crystal & symmetry & observed & functional & result \\
\hline
Fe2GeNi3O8 & R-3m & - & r²SCAN+U & computed direct band gap 2.27 eV \\
MgTiO3 (magnesium titanium trioxide) & R32 & MgTiO3 (R-3): volume = 10.26 Å³/atom (diffraction), formation enthalpy = -1571.8 kJ/mol (298 K) & the learned potential PET-MAD, at its own relaxed structure and not DFT's & volume after relaxation with a machine learning potential 10.17 Å^3/atom; MLFF-predicted E_form after MLFF relaxation -3.205 eV per atom; ΔE_MLIP vs. competing phases (all phases MLIP-relaxed) 54 meV/atom \\